Computed values

## HfW (Cmmm)
DFT-r2SCAN results
calculated band gap: 0.00 eV

## LiCuHBr (R3m), (11-20) slab, 5.6 Å film
DFT-PBEsol results
calculated band gap: 2.28 eV

## PtS2 (P-3m1), ultrathin sheet, 4 layers
HSEsol results
calculated band gap: 0.86 eV
experimental value: PtS2 (1T layered, P-3m1): band gap = 1.03 eV (few layers, film, 3.8 nm, 77 K, STS)

## MgZn2O3 (P3m1), (11-20) slab, 8.2 Å film
r2SCAN+D3(BJ)-ATM results
calculated band gap: 2.17 eV
experimental value: MgZn2O3 (alloy, P63mc): band gap = 3.99 eV (film, optical transmission)

## CdCoO2 (R-3m)
DFT-r2SCAN results
calculated band gap: 0.00 eV

## W2SSe3 (P2/m), sheet, 1 layer
HSE06@PBE results
calculated band gap: 2.19 eV

## orthorhombic AgInS2, (0 1 0) slab, 16.3 Å film
DFT-r2SCAN results
calculated band gap: 1.33 eV
experimental value: bulk AgInS2 (Pna21): band gap = 1.98 eV (300 K, polarized electroreflectance)

## Li2TaNbO6 (R3)
HSE06@PBE results
calculated band gap: 5.47 eV

## TiMo, thin (010)-oriented layer, about 9 Å thick ({110} on the underlying cubic axes), with Ta for the outermost Ti
DFT (LDA) results
calculated band gap: 0.00 eV

## cubic Cs3AlF6 (Fm-3m), (110) surface, 9.8 Å film
PBE0@PBE results
calculated band gap: 7.58 eV

## B27-TiB, (0 0 1) slab, 6.8 Å film
DFT-r2SCAN results
calculated band gap: 0.00 eV
experimental value: bulk TiB (Pnma): band gap = 0 eV (a metal, no gap)

## BaTl2 (P63/mmc)
vdW-DF-C09 results
calculated band gap: 0.00 eV

## sinoite (Si2N2O), (1 1 0) slab, 9.3 Å film
DFT (LDA) results
calculated band gap: 3.60 eV

## LiBSe2 (P3m1), (11-20) slab, 8.8 Å film
HSE06@PBE results
calculated band gap: 2.18 eV

## Si3C2Ge (C2), (100) surface, 10.2 Å film
DFT (LDA) results
calculated band gap: 0.21 eV

## β-WB, (0 0 1) slab, 7.8 Å film
DFT-PBE results
calculated band gap: 0.00 eV
experimental value: bulk WB (β, orthorhombic Bf CrB-type, Cmcm): band gap = 0 eV (metallic, no gap)

## Ge4SSeTe2 (Cm), (0 1 0) slab, 4.0 Å film
HSE06@PBE results
calculated band gap: 1.10 eV

## Hf2SSeTe2 (Cm), ultrathin sheet, 2 layers
rev-vdW-DF2 results
calculated band gap: 0.00 eV

## 2H-NbS2 (P63/mmc), ultrathin sheet, 4 layers
PBE+D3(BJ) results
calculated band gap: 0.00 eV
experimental value: bulk NbS2 (2H, P63/mmc): band gap = 0 eV (a metal, no gap)

## BAl2P2As (Imm2), (100) surface, 9.2 Å film
PBE0@PBE results
calculated band gap: 2.34 eV

## SnHfSi2O8 (P-1)
DFT-HSE06 results
calculated band gap: 4.42 eV

## InAl2As3 (I-4m2), (1 0 0) slab, 4.1 Å film
DFT (LDA) results
calculated band gap: 1.55 eV

## Co3Ag (Pm-3m)
DFT-PBEsol results
calculated band gap: 0.00 eV

## CdGe3S4 (R3m)
DFT-PBE results
calculated band gap: 0.00 eV